With hybrid DFT (HSE06), we obtain for Y_Sr in strontium orthostannate (Sr2SnO4) (Cmce) (1 out of 8) a calculated widest gap near the Fermi level of 3.921 eV and a calculated gap between filled and empty levels of 0.000 eV. Experimentally, undoped Sr2SnO4 (Cmce) has an optical gap of 4.6 eV (roughly, at an unstated temperature, by optical absorption).
With DFT (PBEsol), we obtain for Zn8BS9 (R3m) (far pair) a calculated widest gap near the Fermi level of 2.131 eV and a calculated gap between filled and empty levels of 0.000 eV.
Calculations on Bi2Sb4Se4Te5 (P1) with HSE06+D3(BJ) yield a calculated widest gap near the Fermi level of 0.356 eV and a calculated gap between filled and empty levels of 0.356 eV.
Calculations on ordered Ga0.625Al0.375P (Pm) with DFT (r2SCAN) yield a calculated widest gap near the Fermi level of 1.851 eV and a calculated gap between filled and empty levels of 1.851 eV.
With hybrid DFT (HSE06), we obtain for CsScTl2Cl6 (R3) a calculated widest gap near the Fermi level of 4.711 eV and a calculated gap between filled and empty levels of 4.711 eV.
With hybrid DFT (HSE06), we obtain for a neutral N vacancy (site 1 of 6) in InAl2B3N6 (Cm) (36-atom cell) a calculated widest gap near the Fermi level of 0.946 eV, a calculated gap between filled and empty levels of 0.946 eV, a net spin moment of the cell of 1 μB and a largest spin moment on one atom of 0.099 μB.
Calculations on a neutral He interstitial in In6GaAlN8 (P3m1) (32-atom cell) with HSE06@PBE yield a calculated widest gap near the Fermi level of 1.438 eV and a calculated gap between filled and empty levels of 1.438 eV.
Calculations on S substituting for Se (3-fold site) in a sheet of Bi2Se2Te (25% S) with hybrid DFT (HSE06) yield a calculated widest gap near the Fermi level of 1.438 eV and a calculated gap between filled and empty levels of 1.438 eV.
With r2SCAN+D3(BJ), we obtain for Ge_P (next to 1 Al, 1 Ga and 2 In) in ordered In0.375Ga0.375Al0.25P (Pmm2) (1 out of 16) a calculated widest gap near the Fermi level of 1.128 eV and a calculated gap between filled and empty levels of 0.000 eV.
Calculations on Sn substituting for As (next to 3 Ga and 1 In) in InGa3As2Sb2 (Cm) (12.5% Sn) with hybrid DFT (HSE06) yield a calculated widest gap near the Fermi level of 0.527 eV and a calculated gap between filled and empty levels of 0.000 eV.
Calculations on AlSiCN (P3m1) with TM yield a calculated widest gap near the Fermi level of 3.283 eV and a calculated gap between filled and empty levels of 3.283 eV.
With hybrid DFT (HSE06), we obtain for a 2D sheet of ordered Cd0.5Hg0.5Te a calculated widest gap near the Fermi level of 2.402 eV and a calculated gap between filled and empty levels of 2.402 eV.
With DFT (LDA), we obtain for Cd2BiAsO6 (Cmc2_1) a calculated widest gap near the Fermi level of 2.171 eV and a calculated gap between filled and empty levels of 2.171 eV.
With hybrid DFT (HSE06), we obtain for neutral Y_Sc (site 5 of 6) in YSc6GaN8 (Pmm2) (supercell of 32 atoms) (remark: doubtful: the cells may differ in a second way, such as a distortion that only some of them made, so their differences needn't come from the stated change) a calculated widest gap near the Fermi level of 1.240 eV and a calculated gap between filled and empty levels of 1.240 eV.
With MS1, we obtain for ordered In0.75Al0.25P0.5Sb0.5 (Fmm2) a calculated widest gap near the Fermi level of 0.347 eV and a calculated gap between filled and empty levels of 0.347 eV.
With r2SCAN+rVV10, we obtain for Pd_Co in Rb2RhCo2S4 (Fmmm) (1 out of 8) a calculated widest gap near the Fermi level of 0.407 eV and a calculated gap between filled and empty levels of 0.407 eV.